Simulation summary

compound & symmetry & system & experimental value & method & remark & result \\
\hline
trigonal La$_{2}$Cs$_{2}$OSe$_{3}$ & P3m1, No. 156 & - & - & r²SCAN & - & E$_{f}$ -2.2 eV per atom \\
tetragonal GaZn$_{2}$Cu$_{5}$ & I4/mmm, No. 139 & - & - & MACE-MPA-0 (machine-learned potential) & - & modulus of rigidity (Hill average) 37.55 GPa; VRH-averaged elastic modulus E 101.6 GPa; C11 144.0 GPa; C12 95.78 GPa; C13 108.1 GPa; C33 126.8 GPa \\
tetragonal tantalum arsenide (TaAs) & I4$_{1}$md, No. 109 & - & - & HSEsol & - & volume per atom 17 A^3/atom \\
tetragonal In$_{2}$Er$_{2}$La$_{2}$O & I4/mmm, No. 139 & - & - & SevenNet-l3i5 (machine-learned potential) & - & C44 8.91 GPa; Poisson's ratio (Voigt–Reuss–Hill average) 0.382; v$_{L}$ (polycrystal) 3.393 km s⁻¹; transverse acoustic velocity v$_{T}$ in polycrystalline form 1.485 km s⁻¹; θ$_{D}$^el 166.4 K \\
rhombohedral In$_{4}$CdP$_{4}$S & R3m, No. 160 & +2% biaxial strain parallel to (0001), zero out-of-plane strain & - & PBEsol & - & hole effective mass (harmonic mean over directions) 0.104 m₀; elastic strain energy 9.183 meV atom⁻¹; mean in-plane stress (negative in compression) 2.861 GPa \\
monoclinic C$_{9}$H$_{9}$ClO$_{3}$ & P2$_{1}$, No. 4 & under an applied pressure of 1 GPa & C9H9ClO3 (P21): a = 6.377, b = 6.972, c = 10.514 Å (122 K, on the paper's own axes) & r2SCAN+D3(BJ) & - & a-axis lattice constant 6.001 Å; b-axis length 6.725 Å; crystallographic density D$_{x}$ 1.638 g/cm³; avg. NN distance r$_{NN}$ 1.160 Å; minimum first-shell coordination distance d$_{min}$ of H 1.013 Å; largest H–ligand distance in the first coordination shell 1.091 Å \\
orthorhombic W$_{3}$TaTi & Fmm2, No. 42 & - & - & r²SCAN & - & density of states within about 0.2 eV of the Fermi energy 0.851 states/eV per atom \\
tetragonal PtCsFrH$_{2}$ & P4/mmm, No. 123 & - & - & PET-MAD-S 1.6+D3(BJ) (machine-learned potential) & - & volume per atom 26 A^3/atom \\
SeO3 & Cmcm & at 1 GPa & - & HSE06+D3 & - & largest Se–ligand distance in the first coordination shell 1.597 Å; volume change -11.81 % \\
rhombohedral Cu$_{9}$Ca$_{2}$Sr & R$\bar{3}$m, No. 166 & (0001) in-plane biaxial strain of -1% & - & EV93 & - & density of states within about 0.4 eV of the Fermi energy 0.454 states/eV per atom \\
rhombohedral MnK$_{2}$GeF$_{6}$ & R$\bar{3}$, No. 148 & - & - & PBEsol+U+SOC & - & largest atomic spin magnetic moment 4.693 μB; largest orbital moment magnitude on any atom 0.002 μB \\
tetragonal Ni$_{4}$PtCo$_{4}$ & I4/mmm, No. 139 & ε_[100] = +1.2%, uniaxial & - & r²SCAN & - & volume per atom 11 A^3/atom \\
monoclinic Sn$_{2}$C$_{7}$Si & Cm, No. 8 & - & - & PET-OMAD-S (machine-learned potential) & - & modulus of rigidity (Hill average) 123.7 GPa; VRH-averaged elastic modulus E 306.1 GPa; Poisson's ratio (Voigt–Reuss–Hill average) 0.238; v$_{L}$ (polycrystal) 7.940 km s⁻¹; transverse acoustic velocity v$_{T}$ in polycrystalline form 4.656 km s⁻¹; θ$_{D}$^el 709.1 K \\
Ba2PbS3 & P-3m1 & - & - & MN15-L & doubtful & electron effective mass 0.41 m₀ \\
rhombohedral ZnSn$_{3}$Te$_{4}$ & R$\bar{3}$m, No. 166 & - & - & PET-MAD-S 1.6 (machine-learned potential) & - & C44 20.42 GPa; Poisson's ratio (Voigt–Reuss–Hill average) 0.372; v$_{L}$ (polycrystal) 2.963 km s⁻¹; transverse acoustic velocity v$_{T}$ in polycrystalline form 1.337 km s⁻¹; θ$_{D}$^el 144.5 K \\
BaCoSe2O8 & R-3 & spins up-up-down & - & r²SCAN & - & largest atomic spin magnetic moment 2.598 μB; E − E(parallel-spin start) 0.948 meV per Co atom \\
C7H5Br2NO2 & P-1 & -3% uniaxial strain along [001], other dimensions held & - & rVV10 & doubtful & electron effective mass 4.92 m₀ \\
tetragonal BiCu$_{2}$CeO$_{2}$Se$_{2}$ & P4mm, No. 99 & - & - & MACE-MPA-0 (machine-learned potential) & - & C44 15.39 GPa; Poisson's ratio (Voigt–Reuss–Hill average) 0.325; v$_{L}$ (polycrystal) 3.571 km s⁻¹; transverse acoustic velocity v$_{T}$ in polycrystalline form 1.819 km s⁻¹; θ$_{D}$^el 232.6 K \\
tetragonal Au$_{2}$NpGe$_{2}$ & I4/mmm, No. 139 & - & - & r²SCAN & not the ground state; doubtful: the cell isn't fully relaxed & magnetic moment per atom 0.8 μ_B/atom \\
rhombohedral Sc$_{2}$SbS & R$\bar{3}$m, No. 166 & - & - & PBEsol & - & density of states within about 0.2 eV of the Fermi energy 0.471 states/eV per atom; average band velocity magnitude at E$_{F}$ 4.754 10⁵ m/s \\
trigonal TaW$_{3}$S$_{2}$Se$_{4}$Te$_{2}$ & P3m1, No. 156 & - & - & r2SCAN+D3(BJ) & - & volume per atom 21 A^3/atom \\
orthorhombic TaSr$_{2}$NO$_{3}$ & Immm, No. 71 & under an applied pressure of 4 GPa & - & M11 & - & calculated direct gap E$_{g}$,dir 7.046 eV \\
tetragonal Ag$_{6}$Si & P4/mmm, No. 123 & - & - & LDA & - & density of states within about 0.2 eV of the Fermi energy 0.311 states/eV per atom \\
tetragonal holmium monoselenide (HoSe) & I4/mmm, No. 139 & ε_[100] = +2%, uniaxial & - & GAM & - & density of states within about 0.4 eV of the Fermi energy 3.707 states/eV per atom; largest atomic spin magnetic moment 3.095 μB \\
rhombohedral gallium fluoride (GaF$_{3}$) & R$\bar{3}$c, No. 167 & - & band gap = 9.6 eV (rhombohedral) & HSE06@PBE & - & calculated direct gap E$_{g}$,dir 7.341 eV \\
Nb2AlSn3 & Fdd2 & - & - & HSE06 & - & density of states within about 0.4 eV of the Fermi energy 0.367 states/eV per atom \\
tetragonal AgIr$_{5}$ & P4/mmm, No. 123 & - & - & LAK & - & volume per atom 15 A^3/atom \\
Ti2NbMn3 & P4/mmm & -2.25% uniaxial strain along [001] & - & SCAN & - & volume per atom 13 A^3/atom \\
orthorhombic Sc$_{2}$S$_{2}$Te & Immm, No. 71 & (001) in-plane biaxial strain of +3% & - & GLLB-SC & - & hole effective mass (harmonic mean over directions) 0.361 m₀ \\
rock salt uranium arsenide & - & - & ordered moment = 1.93 μB (rock-salt, for U, antiferromagnetic phase between 66 and 128 K, neutron diffraction) & TASK & - & density of states within about 0.2 eV of the Fermi energy 2.127 states/eV per atom; average band velocity magnitude at E$_{F}$ 1.185 10⁵ m/s; spin polarization near E$_{F}$ 88.45 %; largest atomic spin magnetic moment 2.489 μB \\
trigonal In$_{6}$N$_{4}$PAs & P3m1, No. 156 & (0001) in-plane biaxial strain of +1% & - & r²SCAN & doubtful & elastic strain energy 1.656 meV atom⁻¹ \\
monoclinic Mn$_{3}$CoFe$_{2}$ & P2/m, No. 10 & - & - & MEAM (force field) & - & volume per atom 12 A^3/atom \\